According to PBE+U, orthorhombic barium rhodium iron oxide (BaRhFeO4) in Pmmn has a V/N of 14.5 A^3/atom.
According to LDA, cobalt pentlandite (Co9S8) (uniaxial [001] strain of -3%) has a V/N of 12.7 A^3/atom. In the lab, unstrained Co9S8 (Fm-3m) shows a volume of 14.39 Å³/atom (diffraction).
At the PET-OMat-S (machine-learned potential) level, orthorhombic aluminum tantalum oxide (AlTaO4) in Cmc21 shows a V/N of 12.2 A^3/atom. When AlTaO4 (C2/m) is measured, the volume is 11.73 Å³/atom (diffraction).
At the PBEsol level, Sr2NiMoO6 in I4/m (+2% uniaxial strain along [100]) shows a V/N of 12.0 A^3/atom. In experiments on unstrained Sr2NiMoO6 (I4/m), the volume is 12.16 Å³/atom (diffraction).
According to PBE, orthorhombic molybdenum tungsten sulfide (MoW2S9) in Cmmm (at 1 GPa) has a V/N of 27.8 A^3/atom.
At the PBE level, trigonal cadmium zinc sulfide (CdZnS2) in P3m1 shows a V/N of 23.1 A^3/atom.
According to optB88-vdW, orthorhombic W-Ru-Ir-Co compound WRuIrCo in Pmmm (uniaxial [100] strain of +1.5%) has a V/N of 13.7 A^3/atom.
According to RPBE, spinel LiTi2O4 in Fd-3m (+0.75% biaxial strain in the (001) plane) has a V/N of 11.2 A^3/atom. Experimentally, unstrained LiTi2O4 (Fd-3m) has a volume of 10.55 Å³/atom (diffraction).